In3AsSb2 (P-3m1), neutral H interstitial, 24-atom cell; GGA-PBE; D(E) averaged from about 0.4 eV below to about 0.4 eV above EF 0.418 states/eV per atom
tantalum niobium carbide (Ta2NbC3) (Immm), (010)-oriented surface, 9.0-Å-thick slab; GGA-PBE; D(E) averaged from about 0.2 eV below to about 0.2 eV above EF 0.293 states/eV per atom
iron cobalt nickel boride (Fe2CoNiB2) (Fmm2); PET-OMat-S (machine-learned potential); K0 228 GPa
Pt2Mo-type VNi2(001) slab, 7.5-Å-thick slab; r2SCAN meta-GGA; electron work function 4.94 eV
Pt2Si (I4/mmm); optB86b-vdW; atomic volume 15.6 A^3/atom; vs experimental value: volume 15.49 Å³/atom (diffraction)
fcc Ru; GGA-PBE; D(E) averaged from about 0.4 eV below to about 0.4 eV above EF 1.080 states/eV per atom
rutile VO2(100) slab (P42/mnm), 11.5-Å-thick slab; GGA-PBE; D(E) averaged from about 0.2 eV below to about 0.2 eV above EF 0.458 states/eV per atom; spin polarisation in the vicinity of the Fermi level 96.38 %; largest local magnetic moment (spin contribution) 1.302 Bohr magnetons
intermetallic Ti3W3Ir2 (Pmm2); MACE-MPA-0 (machine-learned potential); GH 100.5 GPa; Hill-averaged Young's modulus 269.4 GPa; VRH Poisson's ratio 0.340
2H-AlN, Sn substituting for Al, 1/24 substitution; mBJ; total spin magnetic moment of the cell 1 Bohr magnetons; largest local magnetic moment (spin contribution) 0.175 Bohr magnetons
magnesium antimonide (MgSb2) (P21/m); GGA-PBEsol; lattice parameter a 4.579 angstrom; lattice constant b 4.033 angstrom; lattice constant c 8.443 angstrom; ρ 5.713 g/cm3; mean NN distance 2.929 angstrom; interaxial angle β in the conventional cell 93.05 °
Hf2Zr2CN3 (R-3m), O substituting for N (next to 3 Hf and 3 Zr), 1/12 substitution; WC; D(E) averaged from about 0.4 eV below to about 0.4 eV above EF 0.280 states/eV per atom
lead tin oxide (PbSnO2) (Imma), ultrathin sheet, 1 layer thick; rev-vdW-DF2; ionization energy 4.84 eV
CsKAgInCl6 (F-43m); r2SCAN meta-GGA; heat of formation -1.64 eV atom⁻¹
Bi2TeI (R-3m), As substituting for Te, 1/8 substitution; PBE+D3(BJ) (remark: doubtful); substitutional energy 0.50 eV
C40 TaSi2(0001) slab (P6422), 11.0-Å-thick slab; PET-OMAD-S (machine-learned potential); E_surf 2.26 J/m²
MnP-type NiSi(100) slab (Pnma), 5.1-Å-thick slab; r2SCAN meta-GGA; electron work function 4.95 eV; vs experimental value: NiSi (Pnma): work function 4.7 eV
intermetallic MgAg3, (111)-oriented film, approximately 9 Å thick, with Li on the outermost Ag sites; RPBE (remark: doubtful); D(E) averaged from about 0.2 eV below to about 0.2 eV above EF 0.462 states/eV per atom
Ti6CN5 (P2/m); GGA-PBEsol; heat of formation -1.80 eV atom⁻¹
TiNb3Al2C2 (P3m1), P substituting for C (next to 6 Nb), 1 in 8; PET-OMAD-S (machine-learned potential); substitutional energy 1.35 eV
intermetallic AgIr3 (Pm-3m); DFT-LDA (remark: doubtful: it includes the strain energy of another functional's geometry); mixing energy relative to Ir and Ag in the Fm-3m structure 473.7 meV atom⁻¹
GaAl3PAs3(010) slab (Cm), 8.0-Å-thick slab; WC; conduction band minimum below the vacuum level 4.30 eV
vanadium chromium arsenide (VCrAs2) (Pmc21); DFT-LDA; heat of formation -0.39 eV atom⁻¹
ordered Mg0.5Zn0.5Se, (11-20)-oriented film, slab thickness ca. 8 Å, Miller indices {110} referred to the underlying cubic lattice; HSE06+D3(BJ)-ATM; theoretical energy band gap 3.32 eV
SnGe2N4 (P21/m), (010) surface, 4.8 Å film; GGA-PBEsol (remark: doubtful: the gap is so narrow that the bands may be crossed or inverted); theoretical energy band gap 0.11 eV